| Compound | Symmetry | Case | Method | Cell volume per atom [A^3/atom] | expt. |
|---|---|---|---|---|---|
| Be4MnZn | F-43m | - | PET-OMat-S (machine-learned potential) | 9.6 | - |
| ReO3-type aluminum fluoride | - | - | PET-MAD-S 1.6 (machine-learned potential) | 11.7 | AlF3 (R-3c): volume = 10.90 Å³/atom (diffraction) |
| ordered InAs0.75P0.25 | P-43m | +0.8% biaxial strain in the (001) plane | GFN1-xTB (tight binding) | 27.8 | - |
| WNi | P4/mmm | - | DFT (PBEsol) | 13.0 | - |
| tin dioxide | P6_222 | - | MACE-MPA-0 (machine-learned potential) | 23.0 | SnO2 (P42/mnm): volume = 11.92 Å³/atom (diffraction) |
| BaCaSn2O6 | P4/mmm | -0.8% biaxial strain in the (001) plane | rigid-ion Morse (force field) | 13.3 | - |
| BaCaTi2O6 | P4/mmm | - | MACE-MPA-0 (machine-learned potential) | 12.4 | - |
| Sc2InN3 | C2/m | -2.4% biaxial strain in the (001) plane | SevenNet-0 (machine-learned potential) | 11.6 | - |